Simulation summary

1. tetragonal Al2BaTe4 (No. 97): DFT-PBEsol cell volume per atom 34.0 Å³ per atom; vs experimental value: Al2BaTe4 (P4/nbm): volume = 34.77 Å³/atom (diffraction)
2. monoclinic Ga2InZr6N3 (No. 12): DFT-HSE06 cell volume per atom 16.4 Å³ per atom
3. hexagonal RuB (No. 187): DFT-r2SCAN cell volume per atom 10.1 Å³ per atom
4. tetragonal Au8FeMnSc2 (No. 139): DFT-HSE06 cell volume per atom 17.7 Å³ per atom
5. BiSeBr (P63mc), +2.25% biaxial strain in the (0001) plane: r2SCAN+D3(BJ) cell volume per atom 32.5 Å³ per atom
6. rhombohedral GaVO3 (No. 148): CHGNet 0.3.0 (machine-learned potential) cell volume per atom 10.4 Å³ per atom
7. chalcopyrite InCuTe2: SOGGA cell volume per atom 29.2 Å³ per atom; vs experimental value: volume = 29.33 Å³/atom (diffraction)
8. Nb3Ni (Pm-3n): DFT-PBEsol cell volume per atom 15.9 Å³ per atom
9. orthorhombic CdZnMg3 (No. 44), at 1.5 GPa: DFT-r2SCAN cell volume per atom 20.2 Å³ per atom
10. hexagonal IrLa (No. 194): optB88-vdW cell volume per atom 26.0 Å³ per atom
11. La2Pd4Pt3AuAg2 (Pm): PET-MAD-S 1.6 (machine-learned potential) cell volume per atom 18.9 Å³ per atom
12. monoclinic Zn4Hg2TeSSe4 (No. 5): DFT-HSE06 cell volume per atom 25.5 Å³ per atom
13. cubic RhNb3 (No. 223), (001) in-plane biaxial strain of +1.5%: DFT-PBEsol cell volume per atom 17.0 Å³ per atom; vs experimental value: unstrained RhNb3 (Pm-3n): volume = 16.73 Å³/atom (diffraction)
14. MgCu2GeSeTe3 (Cm): DFT-r2SCAN cell volume per atom 26.9 Å³ per atom
15. tetragonal Ca2Ba2Sb2O (No. 139): WC cell volume per atom 29.4 Å³ per atom
16. Cs2MnCl5Br (I4mm): DFT-PBEsol cell volume per atom 29.5 Å³ per atom